Calculated properties

| Compound | Symmetry | Method | Average volume per atom [Å3/atom] | expt. |
|---|---|---|---|---|
| Sr2ScReO6 | Fm-3m | SevenNet-l3i5 (machine-learned potential) | 13.3 | - |
| ScLuO3 | P3m1 | MACE-MPA-0 (machine-learned potential) | 12.0 | - |
| ordered GaAs0.5P0.5 | P-4m2, #115 | DFT (r2SCAN) | 21.5 | - |
| rhombohedral Ni3Se2 | R32, #155 | DFT (LDA) | 14.1 | volume 15.22 Å³/atom (diffraction) |